DFT results

Task: estimate the HSE06 result for AsS₂Te (space group P1).
Answer: calculated smallest valence-to-conduction band separation at the same k-point 1.59 eV

Task: estimate the HSE06 result for chalcopyrite magnesium silicon arsenide.
Answer: calculated smallest valence-to-conduction band separation at the same k-point 1.77 eV
As measured, MgSiAs2 (I-42d) has a band gap of 1.83 eV.

Task: estimate the HSE06 result for AgAlSTe (space group I2₁2₁2₁).
Answer: calculated smallest valence-to-conduction band separation at the same k-point 2.14 eV, bandgap calculated with spin–orbit coupling (SOC) 1.97 eV, volumetric mass density 4.72 g/cm^3 and energy relative to competing phases 47 meV/atom

Task: estimate the HSE06 result for gallium orthovanadate (space group I4̄).
Answer: calculated smallest valence-to-conduction band separation at the same k-point 5.51 eV, volumetric mass density 2.50 g/cm^3 and energy relative to competing phases -23 meV/atom

Q: What does HSE06 give for Bi4Te5Se (space group R-3m)?
A: The calculated smallest valence-to-conduction band separation at the same k-point is 0.71 eV.

Task: estimate the r2SCAN+U result for FeO₇P₂Sr (space group P2₁/c).
Answer: calculated smallest valence-to-conduction band separation at the same k-point 3.48 eV

Task: estimate the HSE06 result for La3CuSiSe7 (space group P63).
Answer: calculated smallest valence-to-conduction band separation at the same k-point 2.49 eV

Q: What does HSE06 give for BaZnOS (space group Cmcm)?
A: The calculated smallest valence-to-conduction band separation at the same k-point is 3.69 eV.